{"compound": "Cu3Al", "space_group": "P63/mmc", "system": "-2.25% biaxial strain in the (10-10) plane", "method": "DFT (PBEsol)", "cell volume per atom [Å3/atom]": 12}
{"compound": "orthorhombic Hf4IrZn3", "space_group": "Pmmm", "method": "HISS", "calculated band gap [eV]": 0.0}
{"compound": "tetragonal Sc3Co2Zn", "space_group": "P4/mmm", "method": "DFT (LDA)", "remark": "not the ground state; doubtful", "density of states within about 0.2 eV of the Fermi energy [states/eV per atom]": 0.634}
{"compound": "RuPd4NiSi3", "space_group": "Amm2", "method": "optB86b-vdW", "density of states within about 0.2 eV of the Fermi energy [states/eV per atom]": 0.484}
{"compound": "orthorhombic In4NAs3", "space_group": "Pmm2", "method": "DFT (LDA)", "remark": "doubtful: it includes the strain energy of another functional's geometry", "formation energy per atom [eV atom⁻¹]": -0.2}
{"compound": "monoclinic WAlO4", "space_group": "C2/m", "system": "+1% (100) biaxial strain", "method": "DFT (PBEsol)", "calculated minimum direct energy gap [eV]": 1.112}
{"compound": "K2HgF6", "space_group": "Fm-3m", "method": "DFT (r2SCAN)", "calculated band gap [eV]": 0.0}
{"compound": "orthorhombic Co4Ni5Pt", "space_group": "Amm2", "system": "shear strain of +5.4% between the [100] and [001] directions", "method": "DFT (PBEsol)", "density of states within about 0.2 eV of the Fermi energy [states/eV per atom]": 1.092, "near-EF spin polarization [%]": -68.09, "highest spin magnetic moment among all atomic sites [Bohr magnetons]": 1.753, "E_strained − E_unstrained [meV atom⁻¹]": 15.61, "τ [GPa]": 8.448}
{"compound": "orthorhombic GaSc2N3", "space_group": "Cmcm", "system": "ordered, space group Cmcm, 44% unlike pairs", "method": "hybrid DFT (HSE06)", "calculated band gap [eV]": 2.2}
{"compound": "orthorhombic Zr3Se", "space_group": "Cmcm", "method": "DFT (r2SCAN)", "density ρ [g/cm^3]": 7.032, "mean nearest-neighbour (NN) spacing [angstrom]": 2.792, "length of lattice vector a [angstrom]": 3.691, "b-axis length [angstrom]": 10.32, "cell length c [angstrom]": 8.744, "mean radius of the first coordination shell around the zirconium site [angstrom]": 3.093}
{"compound": "orthorhombic Mn3Sn2", "space_group": "Pnma", "measured": "a = 7.555, b = 5.499, c = 8.584 Å (X-ray powder diffraction, on the paper's own axes)", "method": "DFT (PBEsol)", "length of lattice vector a [angstrom]": 7.257, "b-axis length [angstrom]": 5.276, "cell length c [angstrom]": 8.252, "density ρ [g/cm^3]": 8.455, "mean nearest-neighbour (NN) spacing [angstrom]": 2.560, "shortest Sn–X distance (X in the first shell) [angstrom]": 2.579}
{"compound": "Heusler TiFe2Ga", "system": "+1.5% (001) biaxial strain", "method": "DFT (PBEsol)", "remark": "doubtful: the cells may differ in a second way, such as a distortion that only some of them made, so their differences needn't come from the stated change", "density of states within about 0.2 eV of the Fermi energy [states/eV per atom]": 0.860}
{"compound": "zincblende SiC", "system": "(111) plane strained biaxially by +2%, remaining dimensions unchanged", "measured": "unstrained SiC (zincblende, F-43m): electron mass 0.31 m_e", "method": "GLLB-SC", "electron effective mass m* [m_0]": 0.31}
{"compound": "scheelite-type CaMoO4", "space_group": "I41/a", "system": "-1% biaxial strain in the (001) plane", "method": "DFT (PBEsol)", "E_strained − E_unstrained [meV atom⁻¹]": 1.661, "average of the two in-plane principal stresses (tension taken as positive) [GPa]": -1.826}
{"compound": "triclinic C8H9N3O2S2", "space_group": "P-1", "method": "HSE06+D3(BJ)", "bulk modulus K [GPa]": 13}
{"compound": "orthorhombic Sn2Ge3Si3", "space_group": "Amm2", "method": "SevenNet-l3i5 (machine-learned potential)", "formation energy per atom [eV atom⁻¹]": 0.1}
{"compound": "CdLa2MnO6", "space_group": "R3", "system": "R3 order with 57% unlike pairs", "method": "mBEEF", "remark": "doubtful: it includes the strain energy of another functional's geometry", "formation energy per atom [eV atom⁻¹]": -2.7}
{"compound": "RuNi3Al4", "space_group": "P4/mmm", "method": "DFT (r2SCAN)", "bulk modulus K [GPa]": 188}
{"compound": "FeMo", "space_group": "Pm-3m", "method": "DFT (PBEsol)", "cell volume per atom [Å3/atom]": 13}
{"compound": "Cd5HgS3Te3", "space_group": "Cm", "method": "DFT (PBEsol)", "remark": "doubtful: the gap is so narrow that the bands may be inverted", "hole effective mass (harmonic mean over directions) [m_0]": 0.109}
{"compound": "C6H7FO3", "space_group": "P1", "system": "at 1 GPa", "measured": "C6H7FO3 (P1) at ambient pressure: volume 8.39 Å³/atom (150 K, diffraction)", "method": "r2SCAN+D3(BJ)", "cell volume per atom [Å3/atom]": 8}
{"compound": "C32H22O2", "space_group": "P21/c", "system": "at 2 GPa", "method": "HSE06+D3", "calculated band gap [eV]": 2.2}
{"compound": "orthorhombic Pd4In", "space_group": "Imma", "method": "hybrid DFT (HSE06)", "remark": "doubtful: it includes the strain energy of another functional's geometry", "formation energy per atom [eV atom⁻¹]": -0.5}
{"compound": "triclinic AlPTe2Se2", "space_group": "P1", "method": "DFT (PBEsol)", "Debye temperature from elastic wave velocities [K]": 176.4}
{"compound": "trigonal W2MoSe4Te2", "space_group": "P3m1", "system": "-0.75% (0001) biaxial strain", "method": "r2SCAN+D3(BJ)", "cell volume per atom [Å3/atom]": 22}
{"compound": "tetragonal MgCo2Cd", "space_group": "P4/mmm", "method": "DFT (PBEsol)", "remark": "not the ground state", "bulk modulus K [GPa]": 115}
{"compound": "Ca2BiGaS5", "space_group": "Cmc21", "system": "at 6 GPa", "method": "PET-OMat-S (machine-learned potential)", "cell volume per atom [Å3/atom]": 21}
{"compound": "monoclinic Au8AgIn2", "space_group": "C2/m", "method": "PET-OMAD-S (machine-learned potential)", "formation energy per atom [eV atom⁻¹]": -0.1}
{"compound": "tetragonal HfTi4N5", "space_group": "I4/mmm", "method": "SevenNet-0 (machine-learned potential)", "elastic tensor component C44 [GPa]": 82.73, "polycrystalline Poisson's ratio ν (Hill average)": 0.310, "longitudinal sound speed in the polycrystalline material [km/s]": 8.059, "vt (polycrystal) [km/s]": 4.230, "Debye temperature from elastic wave velocities [K]": 651.2}
{"compound": "trigonal Ir7Ge2Si2", "space_group": "P3m1", "system": "with the lattice vectors of Ni7Ge2Si2", "method": "vdW-DF-C09", "density of states within about 0.4 eV of the Fermi energy [states/eV per atom]": 0.410}
{"compound": "Mg2ZnHgSe4", "space_group": "Cm", "system": "-2% uniaxial strain along [100]", "method": "MACE-MPA-0 (machine-learned potential)", "cell volume per atom [Å3/atom]": 27}
{"compound": "trigonal WV2Se4Te2", "space_group": "P3m1", "system": "FM", "method": "rev-vdW-DF2", "magnetic moment [μB per atom]": 0.2}